First-principles data

ScTaO₄ (scandium tantalate) (space group I4̄m2) | PBE | computed direct gap E_g,dir: 2.987 eV
brookite titania, (001) in-plane biaxial strain of -1.2% | HSE06 | computed direct gap E_g,dir: 3.793 eV [experimental value: unstrained TiO2 (brookite, Pbca): band gap 3.2 eV]
CaSrPCl (space group Pmmm), fixed SrCaPBr cell | HSE06 | computed direct gap E_g,dir: 0.865 eV
GeSi₉ (space group I4̄m2), under uniaxial strain of -0.8% in the [100] direction | GFN1-xTB (tight binding) | computed direct gap E_g,dir: 0.441 eV
Ga₂InB₂N₅ (space group I4̄m2) | LAK | computed direct gap E_g,dir: 2.177 eV
Ga₃InO₆ (space group Cm), under uniaxial strain of -3% in the [100] direction | PBEsol | computed direct gap E_g,dir: 1.685 eV [experimental value: In0.5Ga1.5O3 (alloy, monoclinic beta-Ga2O3 type (dominant), C2/m): band gap 4.55 eV (film)]
HgCd₂MgTe₄ (space group Cm), under uniaxial strain of -2.4% in the [001] direction | WC | computed direct gap E_g,dir: 0.675 eV
SiGe (space group P3m1) | PBEsol | computed direct gap E_g,dir: 0.731 eV
SnSi₄Ge₅ (space group Cm), under uniaxial strain of +2.4% in the [001] direction | HSE06 | computed direct gap E_g,dir: 1.163 eV
2H-aluminum nitride | r2SCAN | computed direct gap E_g,dir: 4.932 eV [experimental value: band gap 6.23 eV (wurtzite, direct)]
GaSc₂N₃ (space group Pm), fixed In₂GaN₃ cell | PBE | computed direct gap E_g,dir: 2.556 eV
SrTiO₃ (STO) (space group Imma) | HSE03 | computed direct gap E_g,dir: 3.156 eV [experimental value: SrTiO3 (cubic perovskite, Pm-3m): smallest direct gap 3.77 eV (single crystal, 300 K, spectroscopic ellipsometry)]
AgCuHg₂Na₁₂O₈ (space group Amm2) | PBEsol | computed direct gap E_g,dir: 0.603 eV
ZnCdSeTe (space group Pmm2) | LDA | computed direct gap E_g,dir: 0.509 eV
B1 beryllium selenide | HSE06 | computed direct gap E_g,dir: 4.113 eV [experimental value: BeSe (zincblende, F-43m): smallest direct gap 5.5 eV (direct gap at zone centre)]
Al₃InP₂As₂ (space group Pm), (001) in-plane biaxial strain of +2.4% | GW (G0W0@PBE) | computed direct gap E_g,dir: 1.823 eV
Ga₂Al₂P₃As (space group Pm), under an applied pressure of 0.5 GPa | GW (G0W0@PBE) | computed direct gap E_g,dir: 2.141 eV
Na2BeSiO4 (space group Pc) | PBEsol | computed direct gap E_g,dir: 4.615 eV
ZrHf₂S₆ (space group C2/m), (001) in-plane biaxial strain of -3% | PBE0@PBE | computed direct gap E_g,dir: 2.241 eV
Cd3HgSeTe3 (space group R3m) | PBEsol0 | computed direct gap E_g,dir: 1.330 eV
Zn₅MgO₆ (space group R3), (0001) in-plane biaxial strain of -1% | HSE06@PBE | computed direct gap E_g,dir: 2.857 eV
cubic strontium fluoride (space group Fm3̄m) | GW (G0W0@PBE) | computed direct gap E_g,dir: 10.07 eV
B-type scandia, under uniaxial strain of +3% in the [001] direction | PBE | computed direct gap E_g,dir: 3.759 eV [experimental value: unstrained Sc2O3 (Ia-3): band gap 5.9 eV (single crystal)]
Na3OCl (space group Pm-3m) | PBE0 | computed direct gap E_g,dir: 4.441 eV
Ga₃InSe₄ (space group P3m1), +2% (0001) biaxial strain, out-of-plane dimension fixed | HSE06+D3(BJ) | computed direct gap E_g,dir: 1.004 eV
HgZnH₃F (space group Amm2) | PBE+D3 | computed direct gap E_g,dir: 1.913 eV
MgTa₂O₆ (magnesium tantalate) (space group P4₂/mnm), under an applied pressure of 16 GPa | revPBE | computed direct gap E_g,dir: 3.198 eV [experimental value: MgTa2O6 (P42/mnm) at ambient pressure: band gap 4.28 eV (absorption edge in optical transmission)]
HfTiO4 (space group I-4m2), +0.8% biaxial strain in the (001) plane | r2SCAN | computed direct gap E_g,dir: 2.880 eV
Zr₃Si₃N₈ (space group Pm), fixed Ge₃Si₃N₈ cell | PBE | computed direct gap E_g,dir: 1.998 eV
Zn₂SSe (space group P3m1), (0001) in-plane biaxial strain of -3.6% | PBEsol+D3(BJ) | computed direct gap E_g,dir: 1.361 eV
Hf₂SrBaO₆ (space group Pmm2) | PBE | computed direct gap E_g,dir: 4.037 eV
Bi2S3, sheet, -1% biaxial strain in its plane | GLLB-SC | computed direct gap E_g,dir: 2.579 eV